{"compound": "Rh2MnO4", "space_group": "Pnma, no. 62", "method": "r²SCAN+U", "theoretical energy band gap [eV]": 1.3}
{"compound": "YB6 (yttrium hexaboride)", "space_group": "Pm-3m, no. 221", "system": "(111) face", "method": "r²SCAN", "specific surface energy [J/m2]": 1.4}
{"compound": "PtCuO2", "space_group": "Pmna, no. 53", "system": "temperature: 300, mass of: Pt, mass: 55.9", "method": "Boltzmann equation in r²SCAN+rVV10, with Pt's mass set to 55.9", "mean relative phonon linewidth at 300 K (BTE, r2SCAN, one element's mass changed) [%]": 0.61, "coherence fraction κ_C/(κ_P + κ_C) at 300 K from r2SCAN BTE calculations with one element's mass modified [%]": 0.40, "relative weight of four-phonon processes in the scattering of heat-conducting phonons at 300 K after changing the mass of one atomic species (r2SCAN Boltzmann transport) [%]": 11.8, "phonon MFP at 50% κ_L accumulation at 300 K from the r2SCAN BTE with the atomic mass of one element modified [nm]": 144.5}
{"compound": "2H-molybdenum ditelluride", "method": "r²SCAN", "V/N [Å³ per atom]": 27, "experiment": "volume = 24.96 Å³/atom (diffraction)"}